Simulation summary

PBEsol+DMFT run on Cu2MnZrSe4 (Amm2, no. 38), with the lattice vectors of Cu2MnZrS4 finished: largest local d moment surviving at long times in the paramagnet = 4.572 μB, largest instantaneous d-shell moment m_inst = 4.622 μB
SCAN+rVV10 run on HfSnS3Te (P3m1, no. 156), with the lattice vectors of TiSnS3Te finished: N(E) within ~0.2 eV of EF = 0.372 states/eV per atom
DFT-r2SCAN run on Mo2Ag2Cu (I4mm, no. 107), 8 GPa finished: change in cell volume = -3.989 %
vdW-DF-C09 run on Ru2Rh (R32, no. 155) finished: V/N = 13 Å^3/atom
DFT (LDA) run on K2Li2PtO4 (C2/m) (remark: doubtful: it includes the strain energy of another functional's geometry) finished: E_f = -1.6 eV per atom
DFT-r2SCAN run on manganese aluminium boride MAB phase, under uniaxial strain of -1% in the [100] direction finished: a-axis lattice constant = 2.840 Å, cell parameter along the b axis = 11.10 Å, unit-cell edge length c = 2.818 Å, mass density = 5.926 g/cm3, nearest-neighbor distance averaged over all atoms = 1.990 Å, minimum distance from Mn to its nearest neighbors = 2.102 Å; vs observed: Mn2AlB2 (Cmmm): a = 2.92, b = 11.08, c = 2.89 Å (diffraction, on the paper's own axes)
r2SCAN+rVV10 run on SnB2O3H2 (P31m, no. 157) finished: mass density = 4.079 g/cm3, nearest-neighbor distance averaged over all atoms = 1.447 Å, a-axis lattice constant = 4.455 Å, unit-cell edge length c = 4.508 Å, mean first-shell distance at the H site = 1.236 Å
DFT-HSE06 run on MgZnTe2 (I-42d), +1% biaxial strain in the (110) plane finished: strain perpendicular to the (110) plane = -0.797 %
r2SCAN-L run on pyrite-type GeN2 (Pa-3) finished: theoretical energy band gap = 2.6 eV
DFT-HSE06 run on KAgAlF6 (C2, no. 5) finished: theoretical energy band gap = 0.0 eV
PET-OMAD-S (machine-learned potential) run on MgPd2Ga (Fm-3m) finished: V/N = 15 Å^3/atom
PBEsol+SOC run on Cu3Si (tricopper silicide) (Pm-3m, no. 221) finished: theoretical energy band gap = 0.0 eV
DFT-HSE06 run on ordered Sc0.5Al0.5N (P-4m2, no. 115) finished: theoretical energy band gap = 3.3 eV
revTPSS run on Ag2CaGeCl6 (R3, no. 146) finished: theoretical smallest direct gap = 3.219 eV
evGW@r2SCAN run on Mg2Hg2Se3Te (P3m1, no. 156), biaxially strained by +2% in the (0001) plane, cell otherwise fixed finished: theoretical smallest direct gap = 0.739 eV
MACE-MPA-0 (machine-learned potential) run on Ba2LaZrO6 (C2/m, no. 12), under uniaxial strain of -0.8% in the [010] direction finished: lowest optical phonon frequency at Γ (imaginary shown as negative) = 47.42 cm⁻¹
r2SCAN+D3(BJ) run on SrLu2Se4 (Fd-3m, no. 227) finished: theoretical smallest direct gap = 2.772 eV
DFT-PBEsol run on Ba2Sr2Ti2Se7S (P1) finished: electron effective mass = 1.05 mₑ
DFT-r2SCAN run on c-boron nitride (remark: without LO-TO splitting) finished: highest phonon wavenumber at q = 0 (without LO–TO splitting) = 1043 cm⁻¹; vs observed: highest zone-centre phonon = 1054 cm⁻¹
MACE-MPA-0+D3(BJ) (machine-learned potential) run on MgCdZn3Te5 (R3m, no. 160) finished: incompressibility = 47 GPa
HSE12 run on HfVGe (P4/nmm, no. 129) finished: N(E) within ~0.4 eV of EF = 0.285 states/eV per atom
DFT-r2SCAN run on LuRhAu2 (P4/mmm), on the lattice of ScRhAu2 finished: lowest optical phonon frequency at Γ (imaginary shown as negative) = 108.5 cm⁻¹
DFT-HSE06 run on Tl2BaSn2Te4 (C2/m, no. 12), +3% [010] uniaxial strain, lateral dimensions fixed finished: theoretical smallest direct gap = 1.185 eV
DFT-r2SCAN run on LaSc3GaN5 (R3m), on the lattice of YSc3GaN5 finished: nearest-neighbor distance averaged over all atoms = 2.230 Å, mean La-site bond distance (CN = 6) = 2.465 Å